compound & symmetry & method & result & lab value \\
\hline
yttrium aluminum hydride YAlH$_{6}$ & R$\bar{3}$m, no. 166 & r2SCAN+rVV10 & density 3.03 g/cm³; cohesive energy 3.14 eV/atom & - \\
P2S8 & C2221 & r2SCAN+D4 & formation energy -0.06 eV/atom & - \\
strontium lead iodide SrPbI$_{4}$ & Imma, no. 74 & r2SCAN+rVV10 & density 4.93 g/cm³; energy above competing phases 14 meV/atom; cohesive energy 3.13 eV/atom & - \\
Dy3Re2B10 & P2/m & GGA-PBE & formation energy -0.53 eV/atom & - \\
thallium copper oxide TlCu$_{2}$O$_{2}$ & Imma, no. 74 & HSE06+D3 & theoretical least direct gap 2.15 eV; density 8.33 g/cm³ & - \\
CoMnSe2 & I-42d & r²SCAN & density 4.92 g/cm³; energy above competing phases 5 meV/atom; cohesive energy 3.87 eV/atom & - \\
K$_{2}$Zn$_{3}$SiAs$_{4}$ & C222, no. 21 & HSE06 & theoretical least direct gap 1.01 eV & - \\
lithium beryllium phosphide LiBeP & P4/nmm, no. 129 & r2SCAN+rVV10 & density 2.01 g/cm³; energy above competing phases -127 meV/atom; cohesive energy 3.68 eV/atom & density = 1.98 g/cm³ (anti-PbFCl type) \\
potassium beryllium antimonide KBeSb & P$\bar{6}$m2, no. 187 & r²SCAN & volume 27.8 Å³/atom & - \\
Hg$_{2}$GeSe$_{4}$ & I$\bar{4}$, no. 82 & an optimally tuned hybrid (PBE-based, with a spin-orbit correction) & theoretical excess of the least direct gap over the band gap, by the optimally tuned hybrid 0.00 eV & - \\
GaCr(HF$_{2}$)F$_{5}$ & Pc, no. 7 & r2SCAN+U & net magnetic moment 0.00 μB/atom & - \\
rubidium manganese nitride RbMnN$_{2}$ & Fd$\bar{3}$m, no. 227 & r²SCAN & formation energy -0.34 eV/atom & - \\
cesium thallium fluoride CsTl$_{4}$F$_{5}$ & P$\bar{1}$, no. 2 & HSE06 & theoretical least direct gap 4.22 eV & - \\
CsRbO & F-43m & HSE06 & theoretical least direct gap 3.42 eV & - \\
potassium gold telluride KAuTe & R32, no. 155 & r²SCAN & volume 33.6 Å³/atom & KAuTe (P63/mmc): volume = 30.36 Å³/atom (diffraction) \\
cesium gold chromium chloride Cs$_{2}$AuCrCl$_{6}$ & I4/mmm, no. 139 & r2SCAN+U & volume 28.1 Å³/atom & - \\